- MnCoPt2Ni4 [Pmm2]: PET-OMat-S (machine-learned potential) E_f -0.13 eV/atom
- PdPt2Co3O6 [C2/m, No. 12], +2.4% equibiaxial strain in (001), other strain components zero: DFT (PBE) electronic DOS in a window of about ±0.4 eV centered on the Fermi energy 0.310 states/eV per atom
- VSn2S6 [P-3m1], +3% uniaxial strain along [0001]: rev-vdW-DF2 electronic DOS in a window of about ±0.2 eV centered on the Fermi energy 0.293 states/eV per atom, spin polarization P close to the Fermi level 90.34 %, maximum atom-resolved spin moment 1.126 μ_B, E_strained − E_unstrained 1.097 meV/atom, axial stress under uniaxial loading (tensile positive) 0.746 GPa
- FeCoPtNi [Pmmm], -0.5% uniaxial strain along [010]: DFT (PBEsol) net magnetic moment μ 1.38 μB/atom [measured: unstrained Fe0.25Co0.25Ni0.25Pt0.25 (alloy, Fm-3m): saturation moment per atom = 1.464 μB (magnetization isotherm at 50 K)]
- CaMnBO4 [Ccc2, No. 37]: PBE+U E_f -2.68 eV/atom
- Hg4TeSe3 [P-43m]: PET-OMAD-S (machine-learned potential) average volume per atom 30.3 Å³/atom
- Si6C5Ge [Cm, No. 8], under uniaxial strain of -1.6% in the [001] direction: DFT (PBEsol) electronic DOS in a window of about ±0.4 eV centered on the Fermi energy 0.082 states/eV per atom, E_strained − E_unstrained 3.105 meV/atom, axial stress under uniaxial loading (tensile positive) -5.431 GPa
- Pb2HfSnO6 [P4mm, No. 99], P4mm configuration, 33% heteroatomic pairs: rev-vdW-DF2 E − E(I4mm ordering) 10.14 meV/atom
- Ni4N [P-43m, No. 215]: PET-MAD-S 1.6 (machine-learned potential) average volume per atom 10.5 Å³/atom
- Sc5AlN6 [P-6m2, No. 187]: rSCAN (remark: doubtful: it includes the strain energy of another functional's geometry) E_f -1.93 eV/atom
- MgHg5Se3Te3 [P3m1, No. 156], with the lattice vectors of MgCd5Se3Te3: DFT (PBEsol) (remark: doubtful) elastic stiffness c13 33.37 GPa, elastic stiffness c33 74.19 GPa, elastic stiffness c44 10.39 GPa
- Mn2Sb [P4/nmm, No. 129], ferromagnetic: DFT (PBEsol) E_f 0.13 eV/atom [measured: Mn2Sb (P4/nmm): formation enthalpy = -7.8 kcal/mol, or -0.113 eV/atom (298 K)]